How well do first-principles methods describe BaCu3V2O8(OH)2 (C2/m)?

Volume
- experiment: 11.64 Å³/atom (diffraction)
- calculated, GGA-PBE: 12.01 Å³/atom
- calculated, GGA-PBEsol: 11.52 Å³/atom
- calculated, PET-MAD-S 1.6 (machine-learned potential): 11.66 Å³/atom
- calculated, r2SCAN meta-GGA: 11.63 Å³/atom